Computed values

Crystal & Space group & Case & experiment & Theory & Remark & Result \\
\hline
SbTiNbO$_6$ & P-1 & - & - & PBEsol0 & - & calculated minimum vertical band gap 4.044 eV \\
PtRuMn$_6$C$_2$ & P4/mmm & using the Mn$_6$RuPtN$_2$ cell parameters & - & revTPSS & doubtful & calculated E$_g$ 0.00 eV \\
body-centered cubic Na & - & - & volume 37.98 Å³/atom (78 K, diffraction) & PET-OMat-S (machine-learned potential) & - & V/N 36.9 Å³/atom \\
Ti$_2$HfPb$_3$O$_9$ & Cmmm & - & - & DFT (PBEsol) & - & V/N 12.7 Å³/atom \\